DFT results

In in I4/mmm / r²SCAN / cell length a: 3.174 angstrom / lattice constant c: 5.230 angstrom [measured: a = 3.25, c = 4.95 Å (tetragonal, 298 K)]
calciotantite (Ta4CaO11) / B3LYP / cell length a: 6.273 angstrom / lattice constant c: 12.332 angstrom [measured: a = 6.213, c = 12.265 Å (powder, Guinier X-ray diffraction)]
A-type praseodymium(III) oxide / HSE06+D3 / cell length a: 3.859 angstrom / lattice constant c: 5.984 angstrom [measured: a = 3.858, c = 6.012 Å (hexagonal)]
beta-HfB2O5 / revPBE / cell length a: 4.451 angstrom / b: 6.997 angstrom / lattice constant c: 9.092 angstrom / β: 90.54 deg [measured: a = 4.384, b = 6.905, c = 8.973 Å (X-ray diffraction, on the paper's own axes)]
diaspore (AlO(OH)) in Pnma / optB86b-vdW / cell length a: 9.464 angstrom / b: 2.858 angstrom / lattice constant c: 4.401 angstrom [measured: a = 9.425, b = 2.845, c = 4.401 Å (diffraction, on the paper's own axes)]
Zn2SiO4 in R-3 / r²SCAN / cell length a: 13.959 angstrom / lattice constant c: 9.297 angstrom [measured: a = 13.94, c = 9.309 Å (willemite (phenacite type), 298 K, X-ray diffraction)]
orthorhombic Bi2PbS4 in No. 62 / vdW-DF-cx / cell length a: 11.641 angstrom / b: 4.065 angstrom / lattice constant c: 14.493 angstrom [measured: a = 11.802, b = 4.076, c = 14.569 Å (diffraction, on the paper's own axes)]
orthorhombic V4Ag11KO16 in No. 61 / PBE+D3 / cell length a: 10.446 angstrom / b: 16.525 angstrom / lattice constant c: 10.603 angstrom
Cs2SnI6 in Fm-3m / r2SCAN+D3 / cell length a: 11.679 angstrom [measured: a = 11.653 Å (powder, diffraction)]
monoclinic BaKB5O9 in No. 14 / BLYP / cell length a: 6.804 angstrom / b: 14.853 angstrom / lattice constant c: 8.784 angstrom / β: 104.45 deg
orthorhombic iridium(III) sulfide in No. 60 / LAK / cell length a: 8.606 angstrom / b: 6.088 angstrom / lattice constant c: 6.243 angstrom
rock-salt silver chloride in No. 225 / r2SCAN-L / cell length a: 5.574 angstrom [measured: a = 5.549 Å (298 K)]
B2 cobalt aluminide in No. 221 / rVV10 / cell length a: 2.860 angstrom [measured: a = 2.86 Å]
hexagonal Cu2La in No. 191 / revPBE / cell length a: 4.380 angstrom / lattice constant c: 3.891 angstrom [measured: a = 4.346, c = 3.807 Å (diffraction)]
2H-tin disulfide in No. 164 / optB86b-vdW / cell length a: 3.682 angstrom / lattice constant c: 5.893 angstrom [measured: a = 3.65, c = 5.89 Å (CdI2 type)]
orthorhombic LuLa3Se6 in No. 58 / rev-vdW-DF2 / cell length a: 14.660 angstrom / b: 17.637 angstrom / lattice constant c: 4.163 angstrom [measured: a = 14.62, b = 17.574, c = 4.154 Å (single crystal, 193 K, single-crystal X-ray diffraction, on the paper's own axes)]
orthorhombic chromium(II) orthosilicate in No. 70 / r2SCAN+D4 / cell length a: 5.676 angstrom / b: 9.532 angstrom / lattice constant c: 11.095 angstrom [measured: a = 5.7, b = 9.585, c = 11.165 Å (diffraction, on the paper's own axes)]
monoclinic titanium trisulfide in No. 11 / GGA-PBE / cell length a: 5.033 angstrom / b: 3.418 angstrom / lattice constant c: 9.718 angstrom / β: 96.06 deg [measured: a = 4.973, b = 3.405, c = 8.815 Å (powder XRD at room temperature, on the paper's own axes)]
orthorhombic CdSmCsSe3 in No. 63 / r²SCAN / cell length a: 4.338 angstrom / b: 16.113 angstrom / lattice constant c: 11.310 angstrom [measured: a = 4.3, b = 15.779, c = 11.201 Å (153 K, diffraction, on the paper's own axes)]
orthorhombic CoBaF4 in No. 36 / revPBE+D3 / cell length a: 4.243 angstrom / b: 14.860 angstrom / lattice constant c: 5.924 angstrom [measured: a = 4.217, b = 14.657, c = 5.866 Å (296 K, diffraction, on the paper's own axes)]
CuAs2O4 in P42/mbc / vdW-DF-cx / cell length a: 8.617 angstrom / lattice constant c: 5.561 angstrom [measured: a = 8.59, c = 5.56 Å (diffraction)]
YbAl2 in Fd-3m / vdW-DF-cx / cell length a: 7.807 angstrom [measured: a = 7.884 Å (powder XRD)]
tetragonal barium molybdate / optB86b-vdW / cell length a: 5.597 angstrom / lattice constant c: 12.741 angstrom [measured: a = 5.56, c = 12.76 Å (scheelite)]
CsCl-type AuTm / BEEF-vdW / cell length a: 3.572 angstrom [measured: a = 3.52 Å (diffraction)]